Computed values

SrSn3S4 [No. 11], no spin / HSE06+D3 / energy of formation -0.98 eV/atom
Y3TaN4 [No. 65] / r2SCAN+rVV10 / energy of formation -1.82 eV/atom
BaTe2 [I4/mcm] / optB88-vdW / energy of formation -1.28 eV/atom
Cr2TiO5 [No. 63] / HSE06 / energy of formation -2.64 eV/atom
Heusler Co2MnSi / r2SCAN / energy of formation -0.49 eV/atom; vs experiment: formation enthalpy -169 kJ/mol, or -0.439 eV per atom (at 298 K, by direct synthesis calorimetry)
MoPdSi [No. 62] / r2SCAN / energy of formation -0.36 eV/atom
Mg3Au [No. 194] / r2SCAN / energy of formation -0.42 eV/atom
Zr2Mo2C3 [No. 166] / r2SCAN / energy of formation -0.58 eV/atom
Cu2ZnGeTe2S2 [No. 5] / r2SCAN / energy of formation -0.36 eV/atom
Sr2BeSi2O7 [No. 113] / r2SCAN / energy of formation -3.22 eV/atom
Bi3GaSi6O18 [No. 143] / r2SCANh / energy of formation -2.45 eV/atom
Cs12Ir3VF28 [Immm] / r2SCAN / energy of formation -2.69 eV/atom